Sc₃GaN₄ (P-3m1, trigonal) by PBE -> calculated E_g^dir 1.534 eV
MgZn₅S₆ (Cm, monoclinic) by B3LYP+D3(BJ) -> calculated E_g^dir 3.686 eV
HfZrO₄ (Pc, monoclinic) by r²SCAN -> calculated E_g^dir 4.439 eV
WZ InP by PBE0 -> calculated E_g^dir 1.783 eV [expt.: InP (P63mc): band gap = 1.42 eV (nanostructure, 300 K, photoluminescence)]
orthorhombic GeS₂ by PBE+D3(BJ) -> calculated E_g^dir 2.387 eV
RbLaF₄ (R-3m, rhombohedral) by r²SCAN -> calculated E_g^dir 7.432 eV
GaAlN₂ (P3m1, trigonal) by HSE06@PBE -> calculated E_g^dir 3.709 eV
AlBN2 (R3m) by HSEsol+SOC -> calculated E_g^dir 5.287 eV
SnZnO2 (P4mm), at 4 GPa by HSE06@PBE -> calculated E_g^dir 1.559 eV
hexagonal CdS, +6.75% [11-20]/[0001] shear strain by HSE06@PBE -> calculated E_g^dir 1.865 eV [expt.: unstrained CdS (wurtzite, P63mc): band gap = 2.41 eV (300 K)]
normal spinel Mg₂SnO₄ by PBE0 -> calculated E_g^dir 4.252 eV
MnPSe₃ (C2, monoclinic) by SCAN (remark: doubtful: the gap is so narrow that the bands may be crossed or inverted) -> calculated E_g^dir 0.462 eV [expt.: MnPSe3 (R-3): optical gap = 2.5 eV]
La₅YO₉ (P3m1, trigonal) by HSE06@PBE -> calculated E_g^dir 5.782 eV
hexagonal La₂O₃ by GW (G₀W₀@PBE) -> calculated E_g^dir 5.625 eV [expt.: La2O3 (C-form, Ia-3): optical gap = 5.6 eV (film, onset of strong absorption, UV absorption edge)]
Ga₃AlAs₄ (Amm2, orthorhombic), at 2 gigapascals by HSE03 -> calculated E_g^dir 1.298 eV [expt.: Ga0.75Al0.25As (alloy, F-43m): band gap = 1.81 eV (film, 300 K, direct, reflectivity)]
SnPI (Cm, monoclinic), +3.38% [010]/[001] shear strain by r²SCAN -> calculated E_g^dir 0.626 eV
RbKBi2O4 (C2) by r2SCAN+D3(BJ) -> calculated E_g^dir 2.348 eV
In₈P₅As₃ (Pm, monoclinic) by r²SCAN -> calculated E_g^dir 0.473 eV
InGaO₃ (R32, rhombohedral) by PBE0@PBE -> calculated E_g^dir 4.080 eV [expt.: InGaO3 (β-Ga2O3 type, C2/m): band gap = 3.3 eV (approximate)]
ScBN₂ (R32, rhombohedral) by rev-vdW-DF2 (remark: doubtful: the gap is so narrow that the bands may be crossed or inverted) -> calculated E_g^dir 0.087 eV
Ba₂LaNbO₆ (C2/m, monoclinic) by GW (G₀W₀@PBE) -> calculated E_g^dir 4.505 eV
Ge₂Si (I-4m2, tetragonal) by HSE06@PBE -> calculated E_g^dir 1.045 eV
ZrPCl (P3m1, trigonal), (0001)-plane biaxial strain: -1.2% by GW (G₀W₀@PBE) -> calculated E_g^dir 2.363 eV
SrPbBi₄O₈ (Amm2, orthorhombic) by HSE06 -> calculated E_g^dir 2.250 eV